First-principles data

According to DFT (PBEsol), Pb₃CdSTe₃ in Amm2 (lattice fixed to that of Pb₃ZnSTe₃) has a theoretical energy gap of 0.3 eV.
According to PBEsol+D3, Cu2InBSe4 in I-4 has a formation energy per atom of -0.2 eV per atom.
According to PET-MAD-S 1.6 (machine-learned potential), HgZnS2 in Pna21 has a G_Hill of 21.76 GPa, a polycrystalline Young's modulus (Hill) of 58.64 GPa, a Poisson's ratio ν_H in the Hill approximation of 0.348, a longitudinal sound velocity v_l (polycrystalline) of 3.918 km s⁻¹, a transverse sound velocity v_t of the polycrystalline aggregate of 1.894 km s⁻¹ and a Debye characteristic temperature from elastic data of 224.2 K.
According to DFT-LDA, ordered Ge₀.₁Si₀.₉ in I4̄ has a V/N of 20 Å³/atom.
At the PET-OMat-S (machine-learned potential) level, NiTa7 in P4/mmm shows a V/N of 17 Å³/atom.
According to TASK, RbMgAgTe₂ in I4̄m2 has an average electron effective mass of 0.26 mₑ.
At the r2SCAN meta-GGA level, Pt₂PdSn in P4/mmm shows a density of states N(E) averaged over approximately E_F ± 0.4 eV of 0.311 states/eV per atom.
According to HSE06 hybrid DFT, K₅H₄Cl in Immm has a theoretical lowest direct bandgap of 4.720 eV, a G_Hill of 10.37 GPa, a polycrystalline Young's modulus (Hill) of 25.18 GPa, a Poisson's ratio ν_H in the Hill approximation of 0.215, a longitudinal sound velocity v_l (polycrystalline) of 4.297 km s⁻¹ and a transverse sound velocity v_t of the polycrystalline aggregate of 2.590 km s⁻¹.
At the PET-MAD-S 1.6 (machine-learned potential) level, NaSrInF₆ in P312 shows a lowest zone-centre optic mode frequency (negative when imaginary) of 63.58 cm^-1.
According to RS-DDH, Li₂PbS₃ in Imm2 has a theoretical lowest direct bandgap of 2.087 eV.
At the PBEsol+DMFT level, AgIn₂NiBiSb in C2 (at a pressure of 8 GPa) shows a max. long-lived d moment (PM state) of 0.032 Bohr magnetons, a maximum instantaneous local moment of a d shell of 0.948 Bohr magnetons and a quasiparticle mass enhancement factor m*/m_b of 1.099.
At the r2SCAN meta-GGA level, Cs₂K₂OAt₂ in I4/mmm shows a mean high-frequency relative permittivity of 3.084 and a mean long-wavelength refractive index of 1.756.
At the HSE06 hybrid DFT level, WAl₅ in R32 (+1.2% strain applied along the [11̄00] axis) shows a theoretical energy gap of 0.0 eV.
According to r2SCAN meta-GGA, TaMo4 in R-3m has a density of states N(E) averaged over approximately E_F ± 0.2 eV of 0.459 states/eV per atom.
According to PET-OMAD-S (machine-learned potential), TaRh₂ in Cmmm (+1.6% isotropic strain within the (001) plane) has a strain energy of 8.504 meV per atom and an average in-plane stress (σ_xx + σ_yy)/2 (tensile > 0) of 5.574 GPa.
At the SG4 level, LaPt₃ in Pm3̄m shows a V/N of 18 Å³/atom. When it is measured, the volume is 16.91 Å³/atom (diffraction).
At the evGW0@r²SCAN level, SrSnS₂ in R3̄m (lattice fixed to that of SrPbS₂) shows a theoretical energy gap of 2.2 eV.
At the rVV10 level, TiS₂ (titanium disulfide) in P6₃mc (+0.8% isotropic strain within the (0001) plane) shows a strain energy of 1.144 meV per atom and an average in-plane stress (σ_xx + σ_yy)/2 (tensile > 0) of 1.216 GPa.
At the MACE-MPA-0 (machine-learned potential) level, Sr₂Pd₂Ag in Immm (sheared by +0.75% between the [010] and [100] axes) shows a lowest zone-centre optic mode frequency (negative when imaginary) of 64.56 cm^-1.
At the B1WC level, SrY₂Se₄ in Fd3̄m shows a theoretical energy gap of 3.2 eV.
According to DFT (PBEsol), Zr₆C in P3̄1m has a bulk modulus B of 107 GPa.
According to r2SCAN meta-GGA, NiSi₂ (nickel disilicide) in Fm3̄m (+1% strain applied along the [110] axis) has a density of states N(E) averaged over approximately E_F ± 0.2 eV of 0.273 states/eV per atom, an average electron speed at the Fermi level of 6.618 10⁵ m/s, a direction-averaged Drude plasma frequency of 5.272 eV, a directionally averaged resistivity–mean free path product of 14.25 10⁻¹⁶ Ω m², a strain energy of 0.291 meV per atom and a uniaxial stress (tension positive) of 1.274 GPa. Experiment gives unstrained NiSi2 (Fm-3m) a plasma energy of 4.6 eV (Drude fit to optical constants).
At the PET-OMAD-S (machine-learned potential) level, TiRuPtAl in P4mm shows a V/N of 14 Å³/atom.
At the SG4 level, TiIrCoGe in I-4m2 (+2% uniaxial strain along [001]) shows a strain energy of 4.001 meV per atom and a uniaxial stress (tension positive) of 5.072 GPa.
According to HSE06 hybrid DFT, Ta₃Sb₂ in R3̄m has a formation energy per atom of -0.2 eV per atom.
According to PET-OMat-S (machine-learned potential), MoAlO4 in Cmmm (on the lattice of MoInO4) (remark: without LO-TO splitting) has a highest phonon wavenumber at q = 0 (without LO–TO splitting) of 627 cm^-1.
According to DFT (PBEsol), BaIn₄GeSi₂ in P4/mmm has a formation energy per atom of -0.1 eV per atom.
At the HSE06 hybrid DFT level, Cu₂CdGeS₂Se₂ in Fmm2 shows a theoretical lowest direct bandgap of 1.259 eV.
According to r²SCAN+rVV10, 1T-niobium ditelluride in P3̄m1 (+0.75% strain applied along the [112̄0] axis) has a density of states N(E) averaged over approximately E_F ± 0.2 eV of 0.636 states/eV per atom, an average electron speed at the Fermi level of 4.492 10⁵ m/s, a strain energy of 0.476 meV per atom and a uniaxial stress (tension positive) of 0.723 GPa.
At the r2SCAN meta-GGA level, Cs₅K₃S₂Se₂ in Cm shows a lowest zone-centre optic mode frequency (negative when imaginary) of 32.90 cm^-1, a mean high-frequency relative permittivity of 3.211 and a mean long-wavelength refractive index of 1.792.
At the DFT (PBEsol) level, LiYS2 in I41/amd shows a V/N of 20 Å³/atom.
According to PET-OMat-S (machine-learned potential), SrAg₂SnGe in Imm2 (remark: without LO-TO splitting) has a highest phonon wavenumber at q = 0 (without LO–TO splitting) of 195 cm^-1.